Simulation summary

crystal; symmetry; case; experimental value; method; remark; result
NaSc₉N₉; P4/mmm; -; -; r2SCAN meta-GGA; the magnetic order is undecided; "largest local moment 0.06 μB; saturation magnetization 0.04 T; magnitude of the spin polarization at the Fermi level 34 %"
Ba₄Sn₃O₁₀; I4/mmm; -; -; a calculation of effective masses (r²SCAN on HSE06's structure, without spin-orbit coupling); -; "average hole effective mass 4.22 m_0; minimum eigenvalue of the hole effective-mass tensor 3.99 m_0; hole effective mass in the heaviest direction 4.35 m_0; valence-band DOS effective mass 8.27 m_0; splitting between the top two valence bands at the VBM 0.04 eV; minimum splitting between the top two valence bands near the VBM 0.00 eV"
CsAgCdS₂; Cccm; -; CsAgCdS2 (alloy, I4/mmm): band gap = 2.42 eV (diffuse reflectance); HSE06 hybrid DFT; -; calculated Eg^dir 3.27 eV
Ca₄Al₆O₁₂S; I4̄3m; -; -; TDDFT on the F centre (PBE0, in an embedded cluster); -; "band-averaged optical absorption energy of the F centre calculated with TD-DFT 2.75 eV; photon energy hν of the lowest F-centre band component (TDDFT) 2.75 eV; energy splitting ΔE of the F center's optical absorption band in TDDFT 0.00 eV"
Ag₂Sn₅Te₇; P1̄; -; -; r2SCAN meta-GGA; -; E_f -0.21 eV atom⁻¹
MgPt₂Sn₃; P4̄m2; (101) slab, slab: large; -; the study of adsorption in BEEF-vdW (on RPBE's structures); -; "σ_BEEF-vdW(ΔE_ads(O)) 0.70 eV; standard deviation σ_BEEF of the binding energy of adsorbed CO 0.13 eV; BEEF-vdW ensemble spread of the difference between the O* and CO* binding energies 0.77 eV"
MgVO3; Cmcm; -; -; r²SCAN+U (on a learned potential's structures, which DFT didn't relax again where its forces were small, with any size correction from that potential's own relaxations); -; diffusion barrier of interstitial copper along the most favourable path 0.23 eV
Mn3V2O8; P4332; -; -; HSE06 hybrid DFT; -; E_f -2.28 eV atom⁻¹